Computed values

[PBEsol] Al3GaP4 [No. 215]: hole mass (harmonic mean over directions) = 0.308 m_e
[PBE+U] Na6FeO4 [No. 186]: volume = 14.8 Å³ per atom
[r²SCAN] WGe2 [I4/mmm], -0.75% uniaxial strain along [001]: calculated band gap = 0.00 eV
[PBEsol] LaLuO3 [P21/m]: density = 8.467 g/cm³, mean distance to the nearest neighbour = 2.238 Å, lattice constant a = 5.798 Å, lattice constant b = 3.729 Å, lattice constant c = 6.566 Å, β of the conventional cell = 90.70 °
[PBE+D3(BJ)] CdGeN2 [No. 160], fixed CdSiN2 cell (remark: doubtful): density of states within about 0.2 eV of the Fermi level = 0.073 states/eV per atom
[rigid-ion Morse (force field)] ZrGeO4 [No. 13]: volume = 12.2 Å³ per atom; vs experiment: ZrGeO4 (I41/a): volume 10.41 Å³/atom (diffraction)
[PBEsol] Fe3CoPd2 [No. 156]: volume = 12.5 Å³ per atom
[PBEsol] Ta3Co3Ge2Si [No. 174]: volume = 13.5 Å³ per atom